First-principles data

Q: What does r²SCAN+D3(BJ) give for ordered In₀.₅Al₀.₅Sb (P3m1)?
A: The elastic tensor component C33 is 106.8 GPa, the elastic tensor component C44 is 21.47 GPa, the Poisson's ratio from the Hill-averaged bulk and shear moduli is 0.278, the Vickers hardness (empirical model) is 4.045 GPa, the polycrystalline P-wave velocity is 4.161 km s⁻¹ and the S-wave velocity of the polycrystalline material is 2.306 km s⁻¹.

Task: estimate the GLLB-SC result for tetragonal CsPb2Cl5 (I4/mcm) (at 3 GPa).
Answer: computed minimum vertical band gap 6.072 eV

Q: What does DFT-PBEsol give for Pb₂NaCsBr₆ (P4/mmm) (remark: doubtful)?
A: The mean electronic dielectric constant ε_∞ is 4.526 and the static refractive index n(0) averaged over directions is 2.127.

Q: What does LDA (VWN) give for molybdenum phosphide (MoP) (P6̄m2) (-0.8% [0001] uniaxial strain)?
A: The mean density of states in a window of roughly ±0.2 eV centred on E_F is 0.387 states/eV per atom and the average Fermi velocity is 6.272 10⁵ m/s.

Task: estimate the GFN1-xTB (tight binding) result for Al₂GaAs₂P (Cm) (+2.4% [100] uniaxial strain).
Answer: E(ε) − E(0) 3.962 meV atom⁻¹ and uniaxial stress σ (positive in tension) 2.379 GPa

Task: estimate the DFT-PBEsol result for NiTi₃Si₄ (Pm).
Answer: volume per atom 13.7 Å3/atom

Task: estimate the DFT-PBE result for MgZnO2 (R-3m).
Answer: computed minimum vertical band gap 2.716 eV
In experiments on MgZnO2 (alloy, P63mc), the band gap is 4.5 eV (film).

Task: estimate the rigid-ion Morse (force field) result for SiO2 (P6222).
Answer: volume per atom 13.8 Å3/atom
Experimentally, it has a volume of 13.23 Å³/atom (diffraction).